tetragonal Ag1 I1 O4(001) slab in I4_1/a, slab thickness = 11.7 Å by DFT (r2SCAN) -> calculated Eg (direct) 1.054 eV
trigonal Al1 As3 Ga2(11-20) slab in P3m1, slab thickness = 6.1 Å by SCAN -> calculated Eg (direct) 0.839 eV
molybdic anhydride-II, sheet, 2 layers thick by HSE06@PBE -> calculated Eg (direct) 4.191 eV [measured: MoO3 (orthorhombic alpha-MoO3, Pnma): smallest direct gap = 3.2 eV (nanostructure, diffuse reflectance spectroscopy)]
monoclinic S1 Se3 Zr2 in Cm, sheet, 3 layers thick by PBE0@PBE -> calculated Eg (direct) 2.082 eV
hexagonal Ca1 Cl1 F1(11-20) slab in P6_3/mmc, slab thickness = 3.9 Å by DFT (PBE) -> calculated Eg (direct) 5.418 eV
monoclinic Ge1 Si1 in Cm by HSEsol -> calculated Eg (direct) 1.577 eV
monoclinic S1 Se1 Sn1 in C2/m, sheet, 1 monolayer by hybrid DFT (HSE06) -> calculated Eg (direct) 1.685 eV
SnGeSSe in Pmc21 by DFT (PBEsol) -> calculated Eg (direct) 0.811 eV
rhombohedral potassium yttrium tetrafluoride(11-20) slab in R-3m, slab thickness = 7.9 Å by HSE06@PBE -> calculated Eg (direct) 8.500 eV
monoclinic Bi1 Ge2 Sb1 Te5(010) slab in Cm, slab thickness = 9.1 Å by HSEsol (remark: doubtful) -> calculated Eg (direct) 0.497 eV
InGaSe3 in R3m by hybrid DFT (HSE06) -> calculated Eg (direct) 1.231 eV
hexagonal indium(II) telluride in P6_3/mmc, sheet, 3 layers thick by hybrid DFT (HSE06) -> calculated Eg (direct) 1.375 eV [measured: InTe (P63/mmc): band gap = 1.8 eV (film, 2 layers, scanning tunnelling spectroscopy)]
perovskite barium zirconium trisulfide in Pnma by HSE06@PBE -> calculated Eg (direct) 2.035 eV [measured: band gap = 1.81 eV (distorted perovskite, ceramic, 300 K, photoluminescence)]
trigonal Mo1 Se1 Te1 in P-3m1, sheet, 2 layers thick by rev-vdW-DF2 -> calculated Eg (direct) 1.304 eV
Y2HfO5 in Cmcm, (001) surface, 10.9 Å film by HSE06@PBE -> calculated Eg (direct) 4.694 eV
rhombohedral Mg1 O2 Zn1(10-10) slab in R-3m, slab thickness = 5.3 Å by HSE06@PBE -> calculated Eg (direct) 2.667 eV [measured: Mg1 O2 Zn1 (alloy, P63mc): band gap = 4.5 eV (film)]
hexagonal H1 Se1 Y1(11-20) slab in P-6m2, slab thickness = 9.5 Å by DFT (PBEsol) -> calculated Eg (direct) 1.617 eV
monoclinic Bi2 Sb2 Se3 Te3 in Cm, sheet, 2 layers thick by HSE06@PBE -> calculated Eg (direct) 0.807 eV
AlB2N3 in Cm, (010) surface, 6.6 Å film by HSE06@PBE -> calculated Eg (direct) 3.427 eV
scheelite-type yttrium orthoarsenate by WC -> calculated Eg (direct) 4.022 eV
Sb2SeTe2 in R3m, sheet, 2 layers by hybrid DFT (HSE06) -> calculated Eg (direct) 0.598 eV [measured: bulk Sb2SeTe2 (alloy, R-3m): band gap = 0.42 eV (98 K, FTIR)]
Si3GeSn2 in Imm2, (100) surface, 6.2 Å film, hydrogen-capped by DFT (PBEsol) -> calculated Eg (direct) 0.984 eV
LiBaBi in P-6m2, (11-20) surface, 12.1 Å film by hybrid DFT (HSE06) -> calculated Eg (direct) 0.445 eV
monoclinic Ge1 Hf1 O7 Sc2(010) slab in Cm, slab thickness = 13.2 Å by BLYP -> calculated Eg (direct) 3.848 eV